Formula, Symmetry, Case, Method, Remark, Result, experimental value
Al3 As1 Sb2, P3m1, -, DFT (PBEsol), -, K0 58 GPa, -
Ga1 In3 S2 Te2, P3m1, -, PBE+D3(BJ), -, reciprocal of the direction-averaged inverse hole effective mass 0.229 m_e, -
Ca1 O8 Si2 V2, P3̄c1, -, PBE+U, -, unit-cell parameter a 5.297 angstrom; c lattice constant 15.36 angstrom, -
Cd3Al2Si3C2, P-6m2, at 3 GPa, DFT-LDA, -, theoretical band-gap energy 0.00 eV, -
Mn1 O6 Se2, P2₁/c, -, LAK, -, magnetization M 0.33 μ_B/atom, -
Al5 As3 In1 N3, P3m1, -, PBE+D3(BJ), -, unit-cell parameter a 3.266 angstrom; c lattice constant 21.15 angstrom; ρ 4.389 g/cc; mean NN distance 2.091 angstrom; minimum first-shell coordination distance d_min of Al 1.846 angstrom; first-shell Al bond distance (max.) 1.995 angstrom, -
CuAl2-type dichromium boride, -, -, DFT (r2SCAN), -, volume 9.2 Å^3/atom, volume 9.67 Å³/atom (diffraction)
C6 Ge1 Si5, P3m1, -, HSE06@PBE, -, theoretical smallest valence-to-conduction band gap at the same k-point 4.112 eV, -
Al1 Ga3 In2 P6, Cm, +1.5% uniaxial strain along [010], PET-OMAD-S (machine-learned potential), -, volume 22.0 Å^3/atom, -
Cu1 K1 O1, I4/mmm, on the lattice of RbCuO, DFT (r2SCAN), -, mean NN distance 2.153 angstrom; average distance from the K site to its 4 nearest neighbors 2.860 angstrom, -
Al1 N5 Sc4, C2/m, -, DFT (PBE), -, volume 11.0 Å^3/atom, -
Bi2Sb2Se3Te3, R3m, "+2% biaxial strain in the (0001) plane, other dimensions held", MACE-MPA-0+D3(BJ) (machine-learned potential), -, strain energy per atom 6.599 meV/atom; average in-plane stress (σxx + σyy)/2 (tensile > 0) 1.671 GPa, -
Fe1 La1 O6 Sr1 Ti1, F4̄3m, -, CHGNet 0.3.0 (machine-learned potential), -, volume 12.3 Å^3/atom, -
CuAl2-type Ta₂Ni, I4/mcm, -, SevenNet-0 (machine-learned potential), -, E_f -0.26 eV/atom, -
GeSn6C7, R3m, -, rev-vdW-DF2, -, E_f 1.00 eV/atom, -
Cu2AgSn2, P3m1, -, RPBE, -, "near-Fermi-level density of states (DOS, window half-width ≈ 0.2 eV) 0.359 states/eV per atom", -
HfSiC2, Cm, -, PET-MAD-S 1.6 (machine-learned potential), -, E_f -0.40 eV/atom, -
C1 Fe2 O1, R3̄m, spins alternating (11-20) planes, DFT-LDA, -, "near-Fermi-level density of states (DOS, window half-width ≈ 0.4 eV) 0.938 states/eV per atom; maximum site-projected spin moment 1.417 Bohr magnetons; total energy with respect to the ferromagnetically initialised solution 28.23 meV per Fe atom", -
SnBiSbTe4, -, sheet, DFT (PBEsol), without LO-TO splitting, top zone-centre optical mode 166 1/cm, -
Ge1 Si2, I4̄m2, -, DFT-LDA, -, wavenumber of the lowest-lying optical phonon at the Brillouin zone centre (negative if imaginary) 99.47 1/cm, -
HgNi2P2O8, Fddd, -, PBE+U, -, E_f -1.91 eV/atom, -
Mn3 Sn2 V3, P6̄m2, +0.8% biaxial strain in the (0001) plane, DFT (PBEsol), -, volume 14.2 Å^3/atom, -
AuO2, P42/mnm, -, SevenNet-0 (machine-learned potential), doubtful: it includes the strain energy of another functional's geometry, E_f 0.09 eV/atom, -
potassium metaantimonate, Pnma, -, DFT (PBEsol), -, ρ 5.555 g/cc; mean NN distance 2.128 angstrom; unit-cell parameter a 5.606 angstrom; length of lattice vector b 7.933 angstrom; c lattice constant 5.615 angstrom; smallest separation between any potassium atom and another atom 2.694 angstrom, -
LiFeBO3, Cc, -, DFT (r2SCAN), -, magnetization M 0.67 μ_B/atom, -
Co1 Ni1 Pt2 Si4, Pm, -3% biaxial strain in the (010) plane, DFT (r2SCAN), "doubtful: the average over energy may be far from the value at the Fermi level itself, and can even change the other way", "near-Fermi-level density of states (DOS, window half-width ≈ 0.2 eV) 0.264 states/eV per atom", -
Ga1 O3 Sc1, Cm, -, DFT (PBE), -, volume 12.2 Å^3/atom, -
C2 Si1 Sn1, P6₃mc, -0.8% biaxial strain in the (0001) plane, DFT (PBE), -, wavenumber of the lowest-lying optical phonon at the Brillouin zone centre (negative if imaginary) 82.44 1/cm, -
N2 Rb1, I4/mmm, -, PET-OMAD-S (machine-learned potential), without LO-TO splitting, top zone-centre optical mode 1928 1/cm, -
Br3 Cl1 Cr2 I2, -, atomically thin sheet, DFT (r2SCAN), -, maximum site-projected spin moment 3.092 Bohr magnetons, -
Ag1 In1 La6, P6̄m2, -, DFT (PBEsol), -, ρ 7.374 g/cc; mean NN distance 3.301 angstrom; unit-cell parameter a 7.098 angstrom; c lattice constant 5.450 angstrom; average distance from the La site to its 12 nearest neighbors 3.495 angstrom, -
SrTi2HfO6, R32, at 6 GPa, DFT (PBE), -, relative volume change -3.874 %, -